First-principles data

We ran PBEsol on PtNi$_{3}$TiSi [P3m1] and found that its volume is 12.4 Å³/atom.

We ran CHGNet 0.3.0 (machine-learned potential) on ordered HgS$_{0.5}$Te$_{0.25}$Se$_{0.25}$ [P-4m2] ((110) biaxial strain, ε = +2.4%) and found that its volume is 30.2 Å³/atom.

When rock-salt SrTe [Fm-3m] is calculated with PBE, the volume is 37.7 Å³/atom.

We ran PBE on Nb$_{2}$CSi [Pmmn] and found that its volume is 14.2 Å³/atom.

We ran MEAM (force field) on Mn$_{6}$FeNi$_{7}$ [P4/mmm] and found that its volume is 11.7 Å³/atom.

We ran CHGNet 0.3.0+D3(BJ) (machine-learned potential) on PbZnI$_{4}$ [P3m1] ((0001) biaxial strain, ε = -1.2%) and found that its volume is 35.2 Å³/atom.

When ScBa$_{2}$Au$_{3}$O$_{7}$ [Pmmm] (at 8 GPa) is calculated with PBEsol, the volume is 14.4 Å³/atom.

We ran PBEsol on WMoN [R3m] (at 6 GPa) and found that its volume is 11.7 Å³/atom.

We ran CHGNet 0.3.0 (machine-learned potential) on KLaZr$_{2}$O$_{6}$ [Pmma] ((001) biaxial strain, ε = -0.75%) and found that its volume is 14.3 Å³/atom.

When ordered Sn$_{1.5}$Ge$_{1.5}$N$_{4}$ [R3] ((0001) biaxial strain, ε = +0.8%) is calculated with PET-MAD-S 1.6 (machine-learned potential), the volume is 13.3 Å³/atom.

When Fe$_{3}$Co$_{2}$Ni [P4/mmm] is calculated with PET-OMat-S (machine-learned potential), the volume is 11.5 Å³/atom.

We ran SevenNet-0 (machine-learned potential) on TiTaO$_{4}$ [Cmc2$_{1}$] and found that its volume is 13.0 Å³/atom.

We ran LDA on CuAu-ordered Ga2PAs [P-4m2] and found that its volume is 20.7 Å³/atom.

We ran LDA on PdNi [R-3m] and found that its volume is 12.4 Å³/atom.

We ran PBEsol on alpha-NaMnO2 [C2/m] (remark: not the ground state) and found that its volume is 10.8 Å³/atom. When it is measured, the volume is 10.70 Å³/atom (diffraction).

We ran TPSS on CSi$_{7}$ [P-43m] and found that its volume is 17.4 Å³/atom.